First-principles data

| Compound | Symmetry | measured | Method | Longitudinal acoustic velocity (vL) [km/s] | Transverse sound velocity [km/s] | Debye characteristic temperature [K] |
|---|---|---|---|---|---|---|
| A15 V3Ir | - | Debye temperature 445 K (A15) | RPBE | 6.13 | 3.42 | 469 |
| cubic vanadium nitride | - | Debye temperature 527 K (NaCl type, 298 K, diffraction, X-ray Debye-Waller factors) | PBE+D3 | 9.40 | 5.15 | 829 |
| Y2Fe14B | P42/mnm | Debye temperature 429 K (298 K) | r2SCAN+D3 | 6.08 | 3.40 | 476 |
| Li2MoO4 | R-3 | - | r2SCAN+D3 | 4.81 | 2.38 | 333 |
| rock-salt europium monoxide | - | Debye temperature 350 K | BLYP | 4.49 | 2.66 | 341 |
| Yb2Ni12P7 | P-6 | - | GGA-PBE | 5.55 | 2.80 | 403 |
| Mn3Sn | P63/mmc | - | rev-vdW-DF2 | 4.81 | 2.53 | 345 |
| type-II clathrate Na3Si17 | - | Debye temperature 575 K (type-II clathrate, calorimetric, heat capacity) | rVV10 | 7.67 | 4.49 | 542 |
| L12 YbIn3 | - | - | optB86b-vdW | 3.17 | 1.84 | 209 |
| lanthanum sesquisulfide | Pnma | Debye temperature 317 K (α) | GGA-PBE | 4.77 | 2.56 | 289 |
| cubic antiperovskite MgNi3C | - | Debye temperature 284 K (calorimetric, T³ term of the low-temperature heat capacity) | BEEF-vdW | 6.18 | 2.94 | 429 |
| chalcopyrite copper gallium diselenide | - | Debye temperature 275 K (chalcopyrite) | DFT-LDA | 4.59 | 2.40 | 287 |
| Ba2NiWO6 | Fm-3m | - | PBE+U | 5.37 | 2.97 | 411 |
| hexagonal rhenium diboride | - | Debye temperature 731 K (hexagonal ReB2 type, 295 K, from elastic constants, resonant ultrasound spectroscopy) | revTPSS | 7.62 | 4.74 | 744 |
| half-Heusler titanium nickel tin | - | Debye temperature 417 K (calorimetric, low-temperature specific heat) | GGA-PBEsol | 5.68 | 3.17 | 410 |
| tetragonal silver thiogallate | - | Debye temperature 255 K | BEEF-vdW | 4.23 | 2.06 | 241 |
| cubic zinc sulphide | - | longitudinal speed of sound 5.38 km/s (sphalerite, isotropic polycrystalline average), transverse speed of sound 2.78 km/s (from the shear modulus and density), Debye temperature 315 K (cubic, 300 K) | vdW-DF-cx | 5.40 | 2.82 | 346 |
| cesium | Fm-3m | Cs (Im-3m): longitudinal speed of sound 1090 m/s (295 K), transverse speed of sound 590 m/s (at 12 MHz), Debye temperature 40 K (low temperature) | rVV10 | 1.29 | 0.622 | 42.3 |
| pyrochlore KOs2O6 | - | Debye temperature 280 K (β-pyrochlore) | DFT-LDA | 6.10 | 3.51 | 482 |
| spinel iron chromium sulfide | - | Debye temperature 250 K (cubic spinel, Moessbauer Debye temperature, Moessbauer spectroscopy) | rev-vdW-DF2 | 5.83 | 3.12 | 404 |
| marcasite-type RuSb2 | Pnnm | Debye temperature 359 K (single crystal, calorimetric, specific heat) | r2SCAN+D4 | 5.28 | 3.17 | 373 |
| orthorhombic antimony triselenide | - | Debye temperature 240 K (80 K) | rev-vdW-DF2 | 2.80 | 1.51 | 161 |
| chromium diantimonide | Pnnm | Debye temperature 290 K (marcasite/loellingite type, 90 K, calorimetric, maximum of the temperature-dependent Debye temperature) | DFT-LDA | 4.63 | 2.69 | 318 |
| Nb3Ir | Pm-3n | Debye temperature 409 K (polycrystal, calorimetric, low-temperature specific heat) | BLYP | 5.38 | 2.82 | 355 |